Computed values

Y$_3$Ag$_2$In [P4/mmm, no. 123], (110) facet, slab thickness = 7.6 Å / hybrid DFT (HSE06) / calculated band-gap energy: 0.0 eV
Pt$_2$GaSi [P2$_1$/m, no. 11], (001) facet, slab thickness = 12.5 Å / hybrid DFT (HSE06) / calculated band-gap energy: 0.0 eV
BaMo$_3$Te$_3$ [P6$_3$/m, no. 176], (0001) facet, slab thickness = 6.8 Å / hybrid DFT (HSE06) (remark: doubtful) / calculated band-gap energy: 0.2 eV
ScAsTe [Pnma, no. 62] / CAM-B3LYP / calculated band-gap energy: 2.6 eV
Ti$_2$V$_2$C$_3$N [R-3m, no. 166] / hybrid DFT (HSE06) / calculated band-gap energy: 0.0 eV
AuCoS2 [R-3m], (11-20) surface, 10.0 Å film / WC (remark: doubtful: the gap is so narrow that the bands may be crossed or inverted) / calculated band-gap energy: 0.1 eV
Na$_3$BrI$_2$ [Immm, no. 71] / HSEsol / calculated band-gap energy: 4.4 eV
chalcopyrite silver aluminium selenide / hybrid DFT (HSE06) / calculated band-gap energy: 2.3 eV [expt.: band gap 2.55 eV]
InAlSe$_2$ [C2/c, no. 15], (010) facet, slab thickness = 12.1 Å / TASK / calculated band-gap energy: 1.1 eV
Ti$_5$Si [R32, no. 155], (10-10) facet, slab thickness = 7.2 Å / DFT (r2SCAN) / calculated band-gap energy: 0.0 eV
HfZr$_3$Mn$_4$Rh$_4$Ge$_4$ [P-43m, no. 215] / DFT (PBEsol) / calculated band-gap energy: 0.2 eV
zircon-type cerium(IV) silicate, (110) facet, slab thickness = 9.9 Å / hybrid DFT (HSE06) / calculated band-gap energy: 3.4 eV